Within DFT (r2SCAN), Ni5In (P-62m, No. 189) (in the Cu5In lattice) is found to have a density of electronic states g(E) within roughly 0.2 eV on either side of the Fermi level of 1.250 states/eV per atom, a spin polarization near EF of -64.73 % and a highest spin magnetic moment among all atomic sites of 0.714 Bohr magnetons. Within hybrid DFT (HSE06), Sc4Cu3 (R-3m, No. 166) (in the Sc4Ir3 lattice) is found to have a calculated E_gap of 0.0 eV. TiSiO4 (P2/c, No. 13) was studied in DFT (r2SCAN), where its E_form equals -3.0 eV atom⁻¹. VRu2Si (Fm-3m, No. 225) (under an applied pressure of 10 GPa) was studied in DFT (r2SCAN) (remark: not the ground state), where its length of lattice vector a equals 5.834 angstrom, its ρ equals 9.408 g/cm^3, its mean nearest-neighbour distance equals 2.526 angstrom, its minimum distance from V to its nearest neighbors equals 2.526 angstrom, its distance from V to its farthest first-shell neighbor equals 2.526 angstrom and its change in cell volume equals -3.288 %. Within DFT (PBEsol), ZnTiO3 (Cmc21) is found to have a V/N of 10 Å³ per atom. Within HSEsol, Hg2CdSeTe2 (Cm, No. 8) is found to have a calculated direct gap Eg,dir of 0.180 eV. ScSeO (Cmce) was studied in MACE-MPA-0 (machine-learned potential), where its V/N equals 16 Å³ per atom. MgZr3 (I4/mmm, No. 139) (+1.5% isotropic strain within the (001) plane) was studied in r2SCAN+D3(BJ), where its V/N equals 22 Å³ per atom. Within DFT (r2SCAN), Sr2MgSe3 (P-3m1, No. 164) (in the Sr2MgS3 lattice) is found to have a calculated E_gap of 2.3 eV. ThOsH6 (R-3m) (at 6 GPa) was studied in PBEsol0, where its min. optical phonon freq. at Γ (imag. as negative) equals 82.82 cm^-1. RbNaIn2Si2 (P4mm, No. 99) (in the KNaIn2Si2 lattice) was studied in GAM, where its calculated E_gap equals 0.0 eV. Experimentally, P (Cmce) has a = 3.316, b = 10.484, c = 4.379 Å (orthorhombic black phosphorus (A17), Cmce setting, X-ray diffraction, on the paper's own axes) and a density of 2.69 g/cm³ (black, orthorhombic, 295 K). black P was studied in r2SCAN+D3(BJ), where its length of lattice vector a equals 3.296 angstrom, its b equals 10.62 angstrom, its cell parameter along the c axis equals 4.443 angstrom, its ρ equals 2.648 g/cm^3, its mean nearest-neighbour distance equals 2.208 angstrom and its minimum distance from P to its nearest neighbors equals 2.208 angstrom. Ba2BiTaO6 (R-3, No. 148) was studied in DFT (r2SCAN) (remark: doubtful: two programs disagree under PBEsol), where its static dielectric constant ε0 equals 115. Sn2Si2CGe3 (Amm2) was studied in hybrid DFT (HSE06) (remark: doubtful: the k-mesh, or the interpolation on it, may be too coarse), where its density of electronic states g(E) within roughly 0.2 eV on either side of the Fermi level equals 0.068 states/eV per atom. Within DFT (PBEsol), ZrCu2In (Pmmm, No. 47) is found to have a Poisson's ratio (Voigt–Reuss–Hill average) of 0.361, a polycrystalline longitudinal elastic wave velocity vl of 4.389 km s⁻¹, a S-wave velocity of the polycrystalline material of 2.044 km s⁻¹ and an elastic-constant Debye temperature TD of 269.7 K. Ni2MoWGe4Si4 (C222, No. 21) was studied in hybrid DFT (HSE06), where its V/N equals 14 Å³ per atom.